formula  symmetry  experimental value  theory  remark  result
TaSe2  R-3m  -  rev-vdW-DF2  -  average DOS within approximately ±0.2 eV of the Fermi level 0.548 states/eV per atom; avg. Fermi velocity v_F 4.978 10⁵ m/s
CuCd2InSe4  #121  CuCd2InSe4 (alloy, F-43m): band gap 1.05 eV  hybrid DFT (HSE06)  -  calculated direct gap E_g,dir 1.069 eV
SrPb2Hf3O9  #65  -  DFT (r2SCAN)  doubtful  directional harmonic mean hole mass ⟨1/m_h*⟩⁻¹ 1.590 mₑ
La3TaS7  Cmcm  -  DFT (LDA)  -  calculated VBM–CBM gap 1.15 eV